Simulation summary

| Compound | Space group | System | Method | Remark | Result | measured |
|---|---|---|---|---|---|---|
| C₆H₅I₂N | P2₁2₁2₁ | +2% biaxial (010) strain at constant perpendicular cell length | PBEsol+D3 | - | hole mass (harmonic mean over directions) 5.765 m_e | - |
| C22H24S2 | P-1 | at 1.5 GPa | GAM | doubtful | hole mass (harmonic mean over directions) 2.857 m_e | - |
| Pb3Sn3S4Se2 | P3m1 | - | LDA | doubtful: the gap is so narrow that the bands may be inverted | hole mass (harmonic mean over directions) 0.168 m_e | - |
| C₁₄H₈S₆ | P2₁/c | at 4 gigapascals | PBEsol+D3(BJ) | - | hole mass (harmonic mean over directions) 1.746 m_e | - |
| n-decane (C₁₀H₂₂) | - | - | LDA | - | hole mass (harmonic mean over directions) 2.447 m_e | - |
| Sn₃Se₅Te | R3 | - | r2SCAN+D3(BJ) | - | hole mass (harmonic mean over directions) 0.712 m_e | - |
| Sr₄N₂HCl | R3̄m | - | PBEsol | doubtful | hole mass (harmonic mean over directions) 2.801 m_e | - |
| C₄Cl₃CoO₄Ge | R3 | at 2 gigapascals | TASK | doubtful | hole mass (harmonic mean over directions) 8.811 m_e | - |
| ordered Ba₀.₅Sr₀.₅HfO₃ | R3m | at the lattice parameters of BaSrTi₂O₆ | r2SCAN | doubtful | hole mass (harmonic mean over directions) 1.145 m_e | - |
| ZrS3 | Cmcm | at 4.5 GPa | LDA | doubtful | hole mass (harmonic mean over directions) 1.428 m_e | ZrS3 (P21/m) at ambient pressure: hole mass = 0.87 m_e (along b, nano-ARPES) |
| ordered Mg₀.₂₅Zn₀.₇₅O | Pmc2₁ | applied [010]–[001] shear of +4.5% | LDA | - | hole mass (harmonic mean over directions) 0.771 m_e | - |
| O3-NaScO₂ | R3̄m | - | r2SCAN | - | hole mass (harmonic mean over directions) 1.018 m_e | - |
| ordered YSc₀.₅Ga₀.₅N₂ | Cmmm | - | PBEsol | - | hole mass (harmonic mean over directions) 0.294 m_e; shear modulus (Hill average) 103.7 GPa; Young's modulus (Hill average) 259.3 GPa; Poisson's ratio (Hill average) 0.251; longitudinal speed of sound in a polycrystal 7.385 km/s | - |
| AgIn2F7 | R-3m | - | PBEsol | doubtful | hole mass (harmonic mean over directions) 5.040 m_e | - |
| AgBC4PN3 | R3m | +1.2% uniaxial strain along [11-20] | r2SCAN+D3(BJ) | doubtful | hole mass (harmonic mean over directions) 2.278 m_e | - |
| Pb₂FeH₆ | Fm3̄m | - | optPBE-vdW | doubtful | hole mass (harmonic mean over directions) 4.328 m_e | - |
| Ag₂SnCl₆ | R3̄ | - | mTASK | doubtful | hole mass (harmonic mean over directions) 3.198 m_e | - |
| MgAlInHfO6 | R3 | - | PBEsol | doubtful: two programs disagree under PBEsol | hole mass (harmonic mean over directions) 2.929 m_e | - |
| Cd₅Be₃S₇Te | Cm | uniaxial [010] strain of -3%, laterally clamped | r2SCAN | - | hole mass (harmonic mean over directions) 0.564 m_e; energy relative to the unstrained cell 6.575 meV/atom; uniaxial stress, positive in tension -3.055 GPa | - |
| ZrGeO₄ | P4/nbm | biaxially strained by +2% in the (001) plane | rev-vdW-DF2 | doubtful | hole mass (harmonic mean over directions) 1.044 m_e | - |
| Ca₂TiSnO₆ | Fm3̄m | at the lattice parameters of Pb₂TiSnO₆ | r2SCAN | doubtful | hole mass (harmonic mean over directions) 1.165 m_e | - |
| ordered PbSe₀.₇₅Te₀.₂₅ | P4mm | - | r2SCAN | - | hole mass (harmonic mean over directions) 0.152 m_e | - |
| HgMg4S3Se2 | Imm2 | - | r2SCAN | - | hole mass (harmonic mean over directions) 0.677 m_e | - |
| ordered PbMgS₀.₅Se₁.₅ | P4mm | - | BEEF-vdW | - | hole mass (harmonic mean over directions) 0.339 m_e | - |
| ordered Cd₀.₈Hg₀.₂Se₀.₄Te₀.₆ | R3m | - | r2SCAN | - | hole mass (harmonic mean over directions) 0.135 m_e | - |
| C₄H₄GaI₃N₂ | P1̄ | biaxially strained by -3.6% in the (010) plane | r2SCAN+D4 | doubtful | hole mass (harmonic mean over directions) 1.766 m_e | - |
| C₆H₄IN₃ | Fdd2 | - | r2SCAN+D3(BJ) | - | hole mass (harmonic mean over directions) 1.886 m_e; shear modulus (Hill average) 4.89 GPa; Young's modulus (Hill average) 12.92 GPa; Poisson's ratio (Hill average) 0.321 | - |
| SrZrSe₃ | Pnma | -1% strain applied along the [001] axis | r2SCAN | - | hole mass (harmonic mean over directions) 0.383 m_e; energy relative to the unstrained cell 0.508 meV/atom; uniaxial stress, positive in tension -0.609 GPa | - |
| α-tetrathiafulvalene (C6H4S4) | P21/c | - | r2SCAN+D3(BJ) | - | hole mass (harmonic mean over directions) 2.054 m_e | - |
| Mg2ScBiO6 | R3 | - | LDA | - | hole mass (harmonic mean over directions) 2.163 m_e | - |
| RaSb₂O₆ | P3̄1m | - | PBEsol | - | hole mass (harmonic mean over directions) 2.082 m_e; shear modulus (Hill average) 40.32 GPa; Young's modulus (Hill average) 105.5 GPa; elastic constant C11 196.9 GPa; elastic constant C12 95.11 GPa | - |
| AgCN | R3m | biaxially strained by +1% in the (112̄0) plane | mTASK | - | hole mass (harmonic mean over directions) 1.889 m_e | - |